When SnSiO4 (Cmmm) is calculated with rev-vdW-DF2, the theoretical band gap Eg is 2.25 eV.

We ran DFT (r2SCAN) on an In₅Mg(101̄0) slab (P6̄2m, #189) (20.2 Å thick) and found that its theoretical band gap Eg is 0.00 eV.

When a two-dimensional crystal of 1T-TiSSe (N = 5 layers) is calculated with rVV10, the theoretical band gap Eg is 0.00 eV.

We ran r2SCAN+rVV10 on a (100) film of TiSi (about 7 Å thick, with Zr for the outermost Ti) and found that its theoretical band gap Eg is 0.00 eV.

We ran DFT (r2SCAN) on GaAl₃As₄ (Pm3̄m, #221) and found that its theoretical band gap Eg is 0.00 eV. Measurements on Ga0.25Al0.75As (alloy, F-43m) find a band gap of 2.0 eV (300 K, indirect, Schottky barrier photoresponse).

When antiperovskite PbSr₃O (Pm3̄m, #221) is calculated with HSEsol, the theoretical band gap Eg is 0.20 eV.

When a half-Heusler NiScSb(110) slab (4.3 Å thick) is calculated with DFT (r2SCAN), the theoretical band gap Eg is 0.51 eV. Measurements on bulk NiScSb (F-43m) find a band gap of 0.38 eV (Arrhenius fit of resistivity).

We ran HSE06@PBE on a sheet of In2BrI (Amm2) (3 layers) and found that its theoretical band gap Eg is 1.71 eV.

We ran DFT (PBEsol) on ZnHg₂SeTe₂ (Imm2, #44) and found that its theoretical band gap Eg is 0.00 eV.

When a GeSiO₄(001) slab (P2₁, #4) (7.1 Å thick) is calculated with PBE0@PBE, the theoretical band gap Eg is 5.38 eV.

We ran hybrid DFT (HSE06) on Sb₂SeTe₂ (R3̄m, #166) and found that its theoretical band gap Eg is 0.43 eV. When Sb2SeTe2 (alloy, R-3m) is measured, the band gap is 0.38 eV (4.2 K, infrared transmission).

We ran HSE03 on a SnZrSr₂O₆(100) slab (P4/mbm, #127) (11.6 Å thick) and found that its theoretical band gap Eg is 3.49 eV.